hybrid DFT (HSE06) run on orthorhombic Cd6SSe2Te3 in Pmm2, neutral tellurium interstitial, simulation box of 24 atoms finished: calculated largest E_g near the Fermi energy = 1.261 eV, calculated energy gap between occupied and unoccupied states = 1.261 eV
DFT (PBEsol) run on rhombohedral In3GaO6 in R-3, substitutional magnesium impurity at the gallium site (site 1 of 2), 1-in-4 replacement finished: calculated largest E_g near the Fermi energy = 1.495 eV, calculated energy gap between occupied and unoccupied states = 0.000 eV
hybrid DFT (HSE06) run on tetragonal Al6As5Sb in P-4m2, substitutional tellurium impurity at the arsenic site (site 3 of 3), 1-in-20 replacement finished: calculated largest E_g near the Fermi energy = 1.492 eV, calculated energy gap between occupied and unoccupied states = 0.000 eV
DFT (r2SCAN) run on tetragonal Ca3AsClBr2 in P4/mmm, neutral arsenic antisite on the chlorine site, simulation box of 28 atoms finished: calculated largest E_g near the Fermi energy = 0.981 eV, calculated energy gap between occupied and unoccupied states = 0.000 eV
r²SCAN+D3(BJ)-ATM run on monoclinic Cu2CdSiS2Se2 in C2, substitutional zinc impurity at the cadmium site, 1-in-4 replacement finished: calculated largest E_g near the Fermi energy = 1.145 eV, calculated energy gap between occupied and unoccupied states = 1.145 eV
SCAN0 run on monoclinic AgHgPS4 in Pc, substitutional tellurium impurity at the sulfur site (site 1 of 4), 1-in-16 replacement finished: calculated largest E_g near the Fermi energy = 3.134 eV, calculated energy gap between occupied and unoccupied states = 3.134 eV [measured: undoped AgHgPS4 (Pc): band gap = 2.63 eV (optical band gap)]
PBEsol+D3(BJ) run on orthorhombic Al2SiO5 in Pnnm finished: calculated largest E_g near the Fermi energy = 4.996 eV, calculated energy gap between occupied and unoccupied states = 4.996 eV [measured: band gap = 9.2 eV (andalusite, 300 K, normal-incidence specular reflectance)]
hybrid DFT (HSE06) run on Na2MgZrSe4 in P2/m, neutral Se vacancy (next to 1 Mg, 3 Na and 2 Zr), 32-atom cell finished: calculated largest E_g near the Fermi energy = 1.513 eV, calculated energy gap between occupied and unoccupied states = 0.640 eV
hybrid DFT (HSE06) run on Cd3Hg3S5Se in P1, Al substituting for Hg (site 1 of 3), 1 in 9 finished: calculated largest E_g near the Fermi energy = 1.086 eV, calculated energy gap between occupied and unoccupied states = 0.000 eV
B1WC run on tetragonal Sc5AgSe8 in I-4m2, substitutional lutetium impurity at the scandium site (4-fold site), 1-in-10 replacement finished: calculated largest E_g near the Fermi energy = 2.142 eV, calculated energy gap between occupied and unoccupied states = 2.142 eV
DD-r²SCANH run on monoclinic Sr2Zr3O8 in C2/m, substitutional sulfur impurity at the oxygen site (site 1 of 3), 1-in-16 replacement finished: calculated largest E_g near the Fermi energy = 6.003 eV, calculated energy gap between occupied and unoccupied states = 6.003 eV
DFT (PBEsol) run on KIrS2 in R-3m, neutral Ir vacancy, 28-atom cell (remark: doubtful: the moment doesn't fit the electron count, so bands are partly filled on this k-mesh) finished: calculated largest E_g near the Fermi energy = 1.076 eV, calculated energy gap between occupied and unoccupied states = 0.000 eV
HSE06+D3(BJ) run on Hf2Sn2S5Se3 in Pm finished: calculated largest E_g near the Fermi energy = 1.196 eV, calculated energy gap between occupied and unoccupied states = 1.196 eV
HISS run on monoclinic Pb7Se3Te4 in Cm finished: calculated largest E_g near the Fermi energy = 0.937 eV, calculated energy gap between occupied and unoccupied states = 0.937 eV
HISS run on rhombohedral Ga7P2As4Sb in R3m, substitutional lead impurity at the gallium site (site 3 of 7), 1-in-21 replacement finished: calculated largest E_g near the Fermi energy = 0.206 eV, calculated energy gap between occupied and unoccupied states = 0.000 eV, largest atomic spin magnetic moment = 0.116 μ_B
B1WC run on orthorhombic Sr2CdO3 in Imm2 finished: calculated largest E_g near the Fermi energy = 2.708 eV, calculated energy gap between occupied and unoccupied states = 2.708 eV
hybrid DFT (HSE06) run on tetragonal iron trigallide in P4_2/mnm finished: calculated largest E_g near the Fermi energy = 0.969 eV, calculated energy gap between occupied and unoccupied states = 0.969 eV
DFT (PBEsol) run on MgBeSi2As4 in I-4, Sn substituting for Si (site 2 of 2), 1 in 16 finished: calculated largest E_g near the Fermi energy = 1.035 eV, calculated energy gap between occupied and unoccupied states = 1.035 eV
r²SCAN+D3(BJ) run on Zr3GeO8 in I-42m, Mo substituting for Ge, 1 in 4 finished: calculated largest E_g near the Fermi energy = 2.091 eV, calculated energy gap between occupied and unoccupied states = 1.903 eV
DFT-LDA run on In2Ga3AlN6 in R3, P substituting for N (site 4 of 4), 1 in 12 finished: calculated largest E_g near the Fermi energy = 1.035 eV, calculated energy gap between occupied and unoccupied states = 1.035 eV
hybrid DFT (HSE06) run on orthorhombic magnesium silicon nitride, substitutional germanium impurity at the nitrogen site (site 2 of 2), 1-in-16 replacement finished: calculated largest E_g near the Fermi energy = 2.010 eV, calculated energy gap between occupied and unoccupied states = 1.313 eV, total spin magnetic moment of the cell = 1 μ_B, largest atomic spin magnetic moment = 0.235 μ_B [measured: undoped MgSiN2 (wurtzite-type superstructure, orthorhombic, Pna21): band gap = 5.6 eV (powder, X-ray absorption and emission spectroscopy)]
CAM-B3LYP run on C40 chromium disilicide finished: calculated largest E_g near the Fermi energy = 4.122 eV, calculated energy gap between occupied and unoccupied states = 4.122 eV [measured: band gap = 0.35 eV (C40, thermal gap, resistivity and Hall effect)]
DFT (PBEsol) run on zincblende SiGe in F-43m, substitutional beryllium impurity at the silicon site, 1-in-16 replacement finished: calculated largest E_g near the Fermi energy = 0.352 eV, calculated energy gap between occupied and unoccupied states = 0.000 eV [measured: Si0.5Ge0.5 (alloy, amorphous): optical gap = 1.45 eV (film, hydrogenated a-Si,Ge:H, about 50 at.% Ge, glow discharge, Tauc plot)]
hybrid DFT (HSE06) run on tetragonal Ba2Lu2O5 in P4/mmm finished: calculated largest E_g near the Fermi energy = 3.428 eV, calculated energy gap between occupied and unoccupied states = 3.428 eV
DFT (PBEsol) run on In3Ga3Al2N8 in Pm finished: calculated largest E_g near the Fermi energy = 1.051 eV, calculated energy gap between occupied and unoccupied states = 1.051 eV
DFT (PBEsol) run on trigonal sodium sulfite in P-3, neutral sodium vacancy defect (site 1 of 3), simulation box of 36 atoms finished: calculated largest E_g near the Fermi energy = 4.817 eV, calculated energy gap between occupied and unoccupied states = 0.000 eV
GW (G0W0 from r²SCAN) run on 3R beta-CuCNS in R3m finished: calculated largest E_g near the Fermi energy = 3.281 eV, calculated energy gap between occupied and unoccupied states = 3.281 eV [measured: optical gap = 3.6 eV (β, p-type, absorption edge at 345 nm, diffuse reflectance)]
DFT (r2SCAN) run on orthorhombic BaYAgTe3 in Cmcm, substitutional bismuth impurity at the tellurium site (3-fold site), 1-in-18 replacement finished: calculated largest E_g near the Fermi energy = 0.857 eV, calculated energy gap between occupied and unoccupied states = 0.000 eV
HSE06+D3(BJ) run on γ-indium monoselenide in R3m, substitutional chromium impurity at the selenium site (site 2 of 2), 1-in-14 replacement finished: calculated largest E_g near the Fermi energy = 0.481 eV, calculated energy gap between occupied and unoccupied states = 0.000 eV, total spin magnetic moment of the cell = 4 μ_B, largest atomic spin magnetic moment = 4.074 μ_B [measured: undoped InSe (R3m): band gap = 1.22 eV (modulated reflectance at room temperature)]
DD-r²SCANH run on orthorhombic silver thioarsenate in Pmn2_1 finished: calculated largest E_g near the Fermi energy = 1.814 eV, calculated energy gap between occupied and unoccupied states = 1.814 eV
hybrid DFT (HSE06) run on monoclinic CaH2ZnSiO5 in Cc, neutral hydrogen vacancy defect (site 2 of 2), simulation box of 40 atoms finished: calculated largest E_g near the Fermi energy = 2.901 eV, calculated energy gap between occupied and unoccupied states = 2.434 eV, total spin magnetic moment of the cell = 1 μ_B, largest atomic spin magnetic moment = 0.352 μ_B
hybrid DFT (HSE06) run on trigonal HgZn2SeTe2 in P3m1, substitutional aluminum impurity at the zinc site (site 2 of 4), 1-in-12 replacement finished: calculated largest E_g near the Fermi energy = 0.494 eV, calculated energy gap between occupied and unoccupied states = 0.000 eV